When In$_{5}$GaP$_{2}$Sb$_{4}$ in Cm (biaxial ε$_{∥}$ = -2%, (001) plane) is calculated with PET-MAD-S 1.6+D3(BJ) (machine-learned potential), the strain energy is 7.945 meV atom⁻¹ and the average of the two in-plane principal stresses (tension taken as positive) is -2.183 GPa.
When 2H-aluminium phosphide (under 1 GPa) is calculated with GW (G₀W₀@LDA), the theoretical energy gap is 2.78 eV. In the lab, AlP (zinc blende, F-43m) at ambient pressure shows a band gap of 2.43 eV (298 K).
We ran DFT (PBE) on SrCaAl$_{4}$Si$_{4}$ in P2/m (biaxial ε$_{∥}$ = -2%, (001) plane) and found that its theoretical energy gap is 0.00 eV.
When chalcopyrite magnesium silicon nitride is calculated with PBE+D4, the volume is 10.7 Å3/atom.
When CsAg$_{2}$Cl$_{3}$ in Cmcm is calculated with rev-vdW-DF2, the theoretical smallest valence-to-conduction band gap at the same k-point is 2.227 eV.
We ran PET-OMAD-S (machine-learned potential) on SnNbGe$_{2}$ in P3m1 and found that its G$_{Hill}$ is 5.76 GPa, its modulus of elasticity (Hill average) is 16.74 GPa, its elastic stiffness c11 is 61.00 GPa, its elastic stiffness c12 is 47.36 GPa, its elastic stiffness c13 is 65.29 GPa and its elastic stiffness c33 is 119.0 GPa.
We ran LAK on diamond cubic elemental tin and found that its Poisson's ratio (Hill) is 0.229, its estimated Vickers hardness (empirical correlation) is 3.556 GPa, its longitudinal wave speed c$_{L}$ in a polycrystal is 3.595 km/s, its transverse acoustic velocity v$_{T}$ in polycrystalline form is 2.132 km/s and its Debye temperature from elastic wave velocities is 209.0 K. As measured, it has a Debye temperature of 210 K (gray, calorimetric, low-temperature limit). As measured, Sn (I41/amd) has a Poisson's ratio of 0.33 (293 K, annealed), a Vickers hardness of 5 kgf/mm², a longitudinal speed of sound of 3.32 km/s (polycrystal, 295 K) and a transverse speed of sound of 1670 m/s (298 K, rolled).
When Ba2HfO4 in I4/mmm is calculated with PBE0@PBE, the theoretical energy gap is 5.80 eV.
We ran DFT (PBE) on Cd2Co12Si7 in P-6 and found that its enthalpy of formation is -0.31 eV per atom.
When Mo$_{2}$Pt$_{3}$Pd in Pmm2 (biaxial ε$_{∥}$ = +1%, (001) plane) is calculated with vdW-DF2, the average DOS within approximately ±0.2 eV of the Fermi level is 0.778 states/eV per atom, the strain energy is 4.132 meV atom⁻¹ and the average of the two in-plane principal stresses (tension taken as positive) is 3.713 GPa.
We ran DFT (PBEsol) on beta-trisilicon tetranitride in P6$_{3}$/m (remark: without LO-TO splitting) and found that its highest optical phonon frequency at Γ is 1041 cm^-1. When it is measured, the highest zone-centre phonon is 1045 cm⁻¹ (beta, ceramic, 300 K, micro-Raman).
We ran DFT (PBE) on Al$_{3}$N$_{2}$P in P3m1 and found that its average DOS within approximately ±0.2 eV of the Fermi level is 0.112 states/eV per atom, its G$_{Hill}$ is 60.73 GPa, its modulus of elasticity (Hill average) is 156.7 GPa, its elastic stiffness c11 is 198.1 GPa, its elastic stiffness c12 is 62.09 GPa and its elastic stiffness c13 is 80.88 GPa.